Simulation summary

revTPSS gives NbVP2 in Imm2, #44 (-4.5% biaxial strain in the (001) plane) a near-Fermi-level density of states (DOS, window half-width ≈ 0.2 eV) of 0.286 states/eV per atom and a ⟨vF⟩ of 2.892 10⁵ m/s.
HSE06@PBE gives a sheet of NbOBrI (-1.5% biaxial strain in its plane) a theoretical VBM–CBM gap of 1.72 eV.
PBE+D3(BJ) predicts that InGaZnO4 in R3m, #160 (+1.5% biaxial strain in the (0001) plane, other dimensions held) has an average electron effective mass of 0.17 m_0. In experiments on unstrained InGaZnO4 (amorphous), the electron mass is 0.34 m_e.
PBE gives A-type Y2O3 a unit-cell parameter a of 3.670 Å, a c-axis length of 5.898 Å, a density of 5.451 g cm⁻³ and a nearest-neighbor distance averaged over all atoms of 2.280 Å. In experiments on Y2O3 (cubic, Ia-3), the density is 5 g/cm³ (theoretical density, X-ray and pycnometer).
vdW-DF-cx gives rock salt SnTe an atomic volume of 31.4 Å³/atom. When it is measured, the volume is 31.11 Å³/atom (diffraction).
r2SCAN gives B2NP in P3m1 an E_f of -0.32 eV per atom.
MACE-MPA-0 (machine-learned potential) predicts that Li2ZnOSe in P4/mmm, #123 has a bulk modulus K of 70 GPa.
PBE predicts that SnSi4C5 in I-4m2, #119 has a theoretical Eg^dir of 1.228 eV.
PBEsol predicts that NiAs-type BaO in P6_3/mmc, #194 (-2.4% uniaxial strain along [1-100], other dimensions held) (remark: doubtful) has an average electron effective mass of 0.52 m_0. Measurements on unstrained BaO (phase not stated) find an electron mass of 0.86 m_e (500 to 700 K, polaron, Hall mobility).
HSE06 predicts that CdMnSeTe in Cm, #8 (+0.75% uniaxial strain along [100]) has a net magnetization of 0.00 μB per atom.
vdW-DF-cx gives ZrTiSn2Te8 in P2/m, #10 an atomic volume of 31.0 Å³/atom.
PBEsol predicts that Mn3Fe3GaGe in P4mm, #99 (+2.25% biaxial strain in the (001) plane, other dimensions held) has a near-Fermi-level density of states (DOS, window half-width ≈ 0.2 eV) of 0.861 states/eV per atom, a spin polarization around the Fermi energy of 14.14 % and a largest on-site spin moment of 2.211 μB.